TaI4Br (space group Cc, No. 9); r2SCAN+D4; crystal density: 4.95 g/cm³; decomposition energy (negative if stable): 39 meV per atom
ReFeSi (space group Cmcm); r2SCAN meta-GGA; maximum local moment m_max: 1.41 Bohr magnetons; Js: 0.00 T; modulus of the electron spin polarization P(EF): 0.0 %; E(lowest non-FM order) − E(FM): -26 meV per magnetic atom
CuAu-ordered copper gallium sulfide (space group P-4m2, No. 115); r2SCAN meta-GGA; energy required to release solid S: 1.25 eV atom⁻¹; first-step mass loss due to S release: 21.7 %
C3H4O2Se (space group P1); r2SCAN+D4; crystal lattice energy: 95.7 kJ mol⁻¹
zircon-type tantalum borate; GGA-PBE; modulus of elasticity in shear: 156.2 GPa; modulus of elasticity in tension: 393 GPa
YCd2 (space group P4/mmm); r2SCAN meta-GGA; E_f: -0.3 eV atom⁻¹
SrB2S4 (space group R-3, No. 148); r2SCAN meta-GGA; crystal density: 2.49 g/cm³; decomposition energy (negative if stable): 13 meV per atom; cohesion energy: 4.80 eV atom⁻¹
MgMoBe4 (space group F-43m, No. 216); r2SCAN meta-GGA; crystal density: 4.00 g/cm³; decomposition energy (negative if stable): 294 meV per atom; cohesion energy: 3.65 eV atom⁻¹; DOS at the Fermi level: 0.57 per eV per atom
YMnRh (space group Imma, No. 74); r2SCAN meta-GGA; volume: 18 Å3/atom
Y4Cu5Ge3 (space group P-6m2, No. 187); r2SCAN meta-GGA; crystal density: 6.51 g/cm³; decomposition energy (negative if stable): 20 meV per atom; cohesion energy: 4.59 eV atom⁻¹; DOS at the Fermi level: 0.55 per eV per atom
MgGe2F6 (space group C2/c, No. 15); r2SCAN meta-GGA; compression modulus: 12 GPa
hexagonal Ni2In (space group P63/mmc); r2SCAN meta-GGA; volume: 14 Å3/atom; vs observed: volume 13.56 Å³/atom (diffraction)
LiNbRh2 (space group Fm-3m, No. 225); GGA-PBE; E_f: -0.5 eV atom⁻¹
KMn2Cr2O8 (space group Cm, No. 8); r2SCAN meta-GGA; calculated minimum direct energy gap: 0.65 eV
ZrMnRh2 (space group Fm-3m, No. 225); r2SCAN meta-GGA; volume: 16 Å3/atom
Sr2CaMgSn2 (space group Pmc21, No. 26); HSE06 hybrid DFT; magnetic moment: 0.0 μB per atom